Q: What does PBE0@PBE give for Ge₂SeSnTe₂ (P3m1)?
A: The calculated smallest direct gap is 1.029 eV.

Task: estimate the hybrid DFT (HSE06) result for β-germanium(IV) nitride (P6₃/m).
Answer: calculated smallest direct gap 3.237 eV

Q: What does HSE06@PBE give for a sheet of Bi3SbSe2Te4 (Pm) (1 layer)?
A: The calculated smallest direct gap is 1.600 eV.

Q: What does DFT (r2SCAN) give for the (110) surface of Al₂GaN₄Sc (P4mm) (4.3 Å slab)?
A: The calculated smallest direct gap is 1.414 eV.

Task: estimate the HSE06@PBE result for AlGaN₂ (Cm).
Answer: calculated smallest direct gap 4.270 eV

Task: estimate the DFT-LDA result for KS₂Y (R3̄m).
Answer: calculated smallest direct gap 2.859 eV

Task: estimate the PBE0@PBE result for 3R-molybdenum(IV) sulfide.
Answer: calculated smallest direct gap 2.939 eV

Task: estimate the AM05 result for the (112̄0) surface of Al₄AsGaP₄ (R3m) (3.9 Å slab).
Answer: calculated smallest direct gap 2.213 eV

Q: What does r²SCAN+D3(BJ) give for the (100) surface of SnSiO4 (I-4) (8.0 Å film)?
A: The calculated smallest direct gap is 3.645 eV.

Q: What does AM05 give for the (11-20) surface of RbLaO2 (R-3m) (3.8 Å film) (remark: doubtful)?
A: The calculated smallest direct gap is 3.069 eV.

Task: estimate the PBE+D3(BJ) result for the (112̄0) surface of Mg₂SSe (P3m1) (8.3 Å slab).
Answer: calculated smallest direct gap 2.959 eV

Task: estimate the rev-vdW-DF2 result for a freestanding sheet of BiInSnTe₄ (R3m) (2 monolayers) (remark: doubtful: the gap is so narrow that the bands may be crossed or inverted).
Answer: calculated smallest direct gap 0.434 eV

Task: estimate the DFT (PBEsol) result for GaAlAsSb (P3m1) (remark: doubtful: the gap is so narrow that the bands may be crossed or inverted).
Answer: calculated smallest direct gap 0.129 eV

Task: estimate the HSEsol result for the (112̄0) surface of Al₄As₂PSb (R3m) (4.1 Å slab).
Answer: calculated smallest direct gap 2.602 eV

Task: estimate the DFT (r2SCAN) result for a freestanding sheet of hexagonal CdH₂O₂ (2 monolayers).
Answer: calculated smallest direct gap 2.631 eV

Q: What does rev-vdW-DF2 give for GeSi₂ (I4̄m2)?
A: The calculated smallest direct gap is 0.613 eV.

Task: estimate the HSE06@PBE result for the (110) surface of aluminum nitride (F4̄3m) (13.9 Å slab).
Answer: calculated smallest direct gap 4.117 eV
In the lab, AlN (F-43m) shows a smallest direct gap of 5.93 eV (film, spectroscopic ellipsometry).

Task: estimate the vdW-DF-cx result for GeO₄Si (C222₁).
Answer: calculated smallest direct gap 4.140 eV

Q: What does HSE06@PBE give for a freestanding sheet of GaInS₂ (R3m) (2 monolayers)?
A: The calculated smallest direct gap is 2.250 eV.

Q: What does HSE06@PBE give for a film, in (110) orientation, of MgO₂Zn (~8 Å slab cut parallel to the {100} planes of the cubic parent structure)?
A: The calculated smallest direct gap is 4.274 eV.

Task: estimate the HSE06@PBE result for the (112̄0) surface of C₂GeSi (R3m) (H-terminated 6.3 Å slab).
Answer: calculated smallest direct gap 3.498 eV

Q: What does DFT (PBE) give for hexagonal chromium disilicide?
A: The calculated smallest direct gap is 0.524 eV.
In the lab, it shows a smallest direct gap of 0.67 eV (optical absorption).

Task: estimate the WC result for a freestanding sheet of lead(II) selenide (Cmcm) (2 monolayers).
Answer: calculated smallest direct gap 1.016 eV
As measured, bulk PbSe (rocksalt, Fm-3m) has a smallest direct gap of 0.29 eV (300 K).

Task: estimate the HSE06@PBE result for the (100) surface of theta-aluminium oxide (C2/m) (5.8 Å slab).
Answer: calculated smallest direct gap 6.017 eV
Measurements on bulk Al2O3 (corundum (alpha), R-3c) find an optical gap of 8.8 eV (300 K, optical spectroscopy).

Q: What does DFT-LDA give for α-tin(II) sulfide (Pnma)?
A: The calculated smallest direct gap is 1.011 eV.
Measurements on it find a smallest direct gap of 1.3 eV (orthorhombic, approximate).

Q: What does hybrid DFT (HSE06) give for a freestanding sheet of BiSbSe₃ (R3m) (3 monolayers)?
A: The calculated smallest direct gap is 0.558 eV.

Q: What does r²SCAN+rVV10 give for a sheet of MoSeTe (Cm) (3 layers)?
A: The calculated smallest direct gap is 0.723 eV.

Task: estimate the rev-vdW-DF2 result for a freestanding sheet of Ge₂SSe (Pmc2₁) (2 monolayers).
Answer: calculated smallest direct gap 1.247 eV
Experiment gives bulk Ge2SSe (alloy, Pnma) a smallest direct gap of 1.38 eV (polarised absorption and photoreflectance).

Q: What does DFT (PBEsol) give for the (10-10) surface of 4H-SiC (P63mc) (10.7 Å film, hydrogen-capped)?
A: The calculated smallest direct gap is 2.445 eV.
Experiment gives bulk SiC (3C, F-43m) a smallest direct gap of 6.0 eV (298 K).

Task: estimate the HSE06@PBE result for the (0001) surface of hexagonal diamond (carbon) (H-terminated 12.5 Å slab).
Answer: calculated smallest direct gap 3.018 eV
Experimentally, bulk C (Fd-3m) has a smallest direct gap of 7.3 eV (ultraviolet reflectance with Kramers-Kronig analysis).

Q: What does HSE06@PBE give for a freestanding sheet of HfS₄Zr (C2/m) (2 monolayers)?
A: The calculated smallest direct gap is 2.156 eV.

Task: estimate the HSE06@PBE result for the (112̄0) surface of Ca₃SSe₂ (P6̄m2) (10.2 Å slab).
Answer: calculated smallest direct gap 3.220 eV